Computed values

Q: What does HSE06+D3 give for thorium nitride bromide (ThNBr) (space group P4/nmm)?
A: The calculated band gap is 3.52 eV.

Q: What does r2SCAN+rVV10 give for NbKSe2 (space group P-6m2)?
A: The calculated least direct gap is 1.15 eV.

Task: estimate the PBEsol, from the optical spectrum result for BeIrZr (space group Pnma) (wavelength: 450, thickness: 10).
Answer: plasma energy of the free electrons 3.71 eV

Q: What does DFT (LDA) give for AlCuMg (space group Pnma)?
A: The density is 4.12 g/cm³ and the states at Fermi level is 0.33 per eV per atom.

Task: estimate the DFT (r2SCAN) result for Dy5S6 (space group C2/m).
Answer: width of the clear window above the lowest plasmon 1.09 eV, width of the hyperbolic range of photon energy 0.00 eV, chroma C* 58, lightness L* 54, redness a* 41 and yellowness b* 41

Q: What does r2SCAN+rVV10 give for WOSBr6 (space group P1)?
A: The calculated least direct gap is 0.23 eV.

Q: What does r2SCAN+rVV10 give for Ga5Au2Sb (space group P-3m1)?
A: The formation energy is -0.17 eV per atom.

Task: estimate the DFT (r2SCAN) result for potassium nitrite (KNO2) (space group P2_1/c).
Answer: magnetic moment 0.00 μB per atom

Task: estimate the DFT (r2SCAN) result for MoFeLi3O5 (space group P-1).
Answer: harmonic heat capacity per volume at 298 K by r2SCAN 3.56 MJ/(m³·K)

Task: estimate the DFT (r2SCAN) result for RuCu2AlSi (space group I4mm).
Answer: volume 12.3 Å³ per atom

Task: estimate the r2SCAN+rVV10 result for α-rubidium azide (space group I4/mcm) (remark: without LO-TO splitting).
Answer: highest zone-center phonon 2101 cm⁻¹
Experimentally, it has a highest zone-centre phonon of 2008 cm⁻¹ (infrared).

Task: estimate the r2SCAN+rVV10 result for ZrZn2O4 (space group R-3m).
Answer: density 5.94 g/cm³, energy above competing phases 153 meV/atom and cohesive energy 5.39 eV/atom